NaLiS2 [P3m1] by PET-OMat-S (machine-learned potential) → mean atomic volume 19.7 A^3/atom
zinc tin trioxide [R3c, #161], (0001)-plane biaxial strain: +2% by DFT-LDA (remark: doubtful) → average high-frequency dielectric constant 5.501, n_avg (long-wavelength limit, mean over directions) 2.345
Li2MnCoAs2 [P-4m2], -2.4% biaxial strain in the (001) plane by GGA-PBEsol → net magnetization 0.38 μB per atom
Ca3PBi [P-6m2, #187] by r²SCAN → mean atomic volume 36.5 A^3/atom
CsLaS2 [R-3m, #166], +1.5% [0001]/[1-100] shear strain by GGA-PBE → average nearest-neighbor distance 3.074 Å, minimum first-shell coordination distance d_min of La 2.923 Å, maximum distance from La to its first-shell neighbors 2.933 Å
ordered SnS0.5Se0.5 [P4/mmm, #123], using the Pb2SSe cell parameters by r²SCAN → average nearest-neighbor distance 3.039 Å, avg. NN distance at the Sn site (6 neighbors) 3.040 Å
AlPS4 [P-42c], +2.4% biaxial strain in the (001) plane by PBE+D3(BJ) (remark: doubtful) → lattice parameter c 8.380 Å
LaAlS3 [I-4m2, #119] by GGA-PBEsol → elastic constant C11 134.6 GPa, elastic constant C12 58.55 GPa, elastic constant C13 35.06 GPa, elastic constant C33 124.3 GPa, elastic constant C44 -4.29 GPa
Ta2MoCo9 [R3m, #160] by EAM (force field) → modulus of rigidity (Hill average) 55.52 GPa, E_Hill 152.1 GPa, elastic constant C11 277.7 GPa, elastic constant C12 191.3 GPa, elastic constant C13 125.5 GPa, elastic constant C33 316.3 GPa
Hf3ZrTiN5 [Imm2] by PET-OMAD-S (machine-learned potential) → mean atomic volume 11.1 A^3/atom
CdZn5SeTe5 [P3m1, #156] by SevenNet-l3i5 (machine-learned potential) → mean atomic volume 29.7 A^3/atom
Mg2TiSiO6 [R3], -1.2% uniaxial strain along [0001] by GGA-PBE → computed E_g 3.47 eV
MoW3Se6Te2, sheet, -1% uniaxial strain in its plane, at right angles to a shortest lattice vector by HSE06@PBE (remark: doubtful) → ionisation energy 4.89 eV
hafnium(II) hydride [I4/mmm, #139], using the TiH2 cell parameters by r²SCAN → near-Fermi-level density of states (DOS, window half-width ≈ 0.2 eV) 0.185 states/eV per atom
WSeTe [P-6m2, #187], +3% biaxial (0001) strain at constant perpendicular cell length by DFT-LDA → computed E_g 0.00 eV
PtNi [R-3m] by GGA-PBEsol → net magnetization 0.51 μB per atom; vs experimental value: Ni0.5Pt0.5 (alloy, Fm-3m): saturation moment per atom = 0.22 μB (average moment per atom)